Calculated properties

Compound & Symmetry & System & experiment & Functional & Remark & Result \\
\hline
Ni-Cu-Ga compound NiCuGa & Amm2 & - & - & r²SCAN+rVV10 & - & formation energy -0.13 eV per atom \\
CaLaPt4 & Immm & - & - & rMS-RPBEl & - & formation energy -0.86 eV per atom \\
anatase-type ZrO2 & I41/amd & - & - & r2SCAN & - & maximum zone-centre phonon frequency ω$_{max}$ of the modelled cell 788.0 cm-1 \\
Zn$_4$SeS$_2$Te & I$\bar{4}$ & (100) in-plane biaxial strain of -1% & - & r2SCAN & without LO-TO splitting & top zone-centre optical mode 308 cm-1 \\
Heusler SnPd$_2$Lu & - & strained +0.75% in shear between [001] and [110] & unstrained SnPd2Lu (Fm-3m): electron–phonon coupling constant = 0.58 (polycrystal, by McMillan's formula, inverted McMillan formula from Tc and the Debye temperature) & PBEsol & - & lowest optical phonon frequency at Γ (imaginary shown as negative) 76.10 cm-1; electron-phonon coupling strength λ 0.768; electron mean free path λ (300 K) 4.022 nm \\
Al$_3$InP$_3$As & Pmm2 & - & - & r2SCAN & - & shear modulus (VRH average) 45.28 GPa; VRH-averaged elastic modulus E 114.5 GPa; ν$_H$ 0.265; empirical Vickers hardness estimate 6.837 GPa; polycrystalline longitudinal sound velocity 6.465 km/s \\
RbAgTl2BrCl3 & Pm & - & - & PBEsol & without LO-TO splitting & top zone-centre optical mode 205 cm-1 \\
Sc2Pd3In2 & R-3m & - & - & HSE12s & - & DOS near E$_F$ (about ±0.2 eV) 0.265 states/eV per atom \\
FeSi-type AlPt & - & (111) in-plane biaxial strain of +0.8% & - & HSE06 & - & lowest optical phonon frequency at Γ (imaginary shown as negative) 92.99 cm-1 \\
Sr-Au-Al compound SrAu$_2$Al & R$\bar{3}$m & - & - & r²SCAN+SOC & - & volume 23.6 Å³ per atom \\
WTi$_5$C$_6$ (tungsten titanium carbide) & P$\bar{6}$m2 & cell parameters taken from WMo$_5$C$_6$ & - & optB88-vdW & - & DOS near E$_F$ (about ±0.4 eV) 0.507 states/eV per atom \\
LaYPt2 & Amm2 & - & - & PBEsol & - & formation energy -1.15 eV per atom \\